DFT results

Compound & Symmetry & System & Method & Remark & Result & experiment \\
\hline
monoclinic Cd4HgTe5 & Cm & magnesium on the cadmium site (site 4 of 4), sublattice concentration 1/12 & PBE0@PBE & - & calculated widest gap near the Fermi level 1.560 eV; calculated gap between filled and empty levels 1.560 eV & undoped Cd4HgTe5 (alloy, F-43m): band gap = 1.05 eV (300 K, optical transmission) \\
monoclinic Pb5S4Te & C2/m & (010) surface plane, 4.3 Å slab & r2SCAN & - & electron affinity 3.07 eV & - \\
trigonal Ga3AlIn2N6 & P31m & (10-10) surface plane, 4.9 Å slab & PBE+D3(BJ) & - & calculated smallest direct gap 0.755 eV & - \\
orthorhombic Ti2HfSnS8 & C222 & - & optB88-vdW & doubtful: it includes the strain energy of another functional's geometry & energy of mixing from TiSnS4 and TiHfS4 in the I-4m2 structure 10.22 meV/atom & - \\
monoclinic YNbO4 & P2_1 & (100) surface plane, 15.3 Å slab & r2SCAN & - & electron affinity 3.93 eV & - \\
orthorhombic TiNiSi2 & Pmn2_1 & (100) surface plane, 7.6 Å slab & revPBE & doubtful: it includes the strain energy of another functional's geometry & surface energy 1.19 J/m2 & - \\
rhombohedral InGaAl2O6 & R3 & - & PBE & - & static permittivity 13.7 & - \\
triclinic Rh2SbSe8 & P-1 & - & revPBE & doubtful: it includes the strain energy of another functional's geometry & energy of formation -0.13 eV/atom & - \\
CrB-type NbB & - & (001) surface plane, 6.3 Å slab & MACE-MPA-0 (machine-learned potential) & - & surface energy 2.88 J/m2 & - \\
monoclinic Sc2Ga2SiO8 & C2/m & - & r2SCAN & doubtful: it includes the strain energy of another functional's geometry & energy of formation -2.78 eV/atom & - \\
tetragonal KNaLi2Se2 & P4mm & neutral sodium antisite on the potassium site, relative to the pure elements, supercell of 24 atoms & PET-OMat-S (machine-learned potential) & - & defect formation energy 0.13 eV & - \\
zincblende GaAs & - & tellurium on the arsenic site, sublattice concentration 1/16 & PBE & - & calculated gap between filled and empty levels 0.000 eV & - \\
rhombohedral AlBN2 & R3m & (11-20) surface plane, 5.7 Å slab & PBEsol & - & calculated band gap 2.64 eV & - \\
triclinic PbTiO3 & P-1 & aluminum on the lead site, sublattice concentration 1/8 & PBEsol & doubtful: it includes the strain energy of another functional's geometry & substitution energy -1.72 eV & - \\
rhombohedral CoF3 & R-3c & (10-10) surface plane, 7.4 Å slab & PBE & not the ground state; doubtful & net moment 1.00 μB/atom & - \\
monoclinic Ni3Al5 & C2/m & - & PBEsol & - & density of states within about 0.4 eV of the Fermi level 0.408 states/eV per atom & - \\